Calculated properties

HSE06@PBE run on HfWO5 [Pmn21] finished: calculated smallest direct gap = 2.587 eV
DFT (r2SCAN) run on GaN [No. 194] finished: calculated smallest direct gap = 1.858 eV [experimental value: GaN (P63mc): band gap = 3.44 eV (direct)]
DFT (r2SCAN) run on α-quartz SiO₂, (0001) plane strained biaxially by +0.5% finished: calculated smallest direct gap = 6.851 eV [experimental value: unstrained SiO2 (P42/mnm): optical gap = 8.75 eV (single crystal, 290 K, optical absorption threshold)]
DFT (r2SCAN) run on Ti₂Ni₂InP [No. 160] finished: calculated smallest direct gap = 0.281 eV
DFT (r2SCAN) run on GaAlAsSb [R3m] finished: calculated smallest direct gap = 0.709 eV
r2SCAN+D3(BJ) run on TiSn₂S₅Se [No. 156] finished: calculated smallest direct gap = 0.418 eV
GLLB-SC run on hexagonal CdTe finished: calculated smallest direct gap = 1.269 eV [experimental value: CdTe (wurtzite, P63mc): band gap = 1.53 eV (nanostructure, micro-photoluminescence)]
hybrid DFT (HSE06) run on AlB₃N₄ [No. 187] finished: calculated smallest direct gap = 4.853 eV
PW91 run on ordered CdSe₀.₅Te₀.₅ [No. 160], (0001) plane strained biaxially by +3% finished: calculated smallest direct gap = 0.332 eV
DFT (PBEsol) run on ordered Si₀.₅Ge₀.₅ [No. 160], (112̄0) plane strained biaxially by -2% (remark: doubtful: the gap is so narrow that the bands may be crossed or inverted) finished: calculated smallest direct gap = 0.550 eV
HSE06@PBE run on Cd₂Zn₂PbGeO₈ [No. 25], sheared by +4.5% between the [100] and [010] axes finished: calculated smallest direct gap = 1.481 eV
HSE06@PBE run on ZrSiC₂ [No. 156], under uniaxial strain of +2% in the [11̄00] direction finished: calculated smallest direct gap = 1.428 eV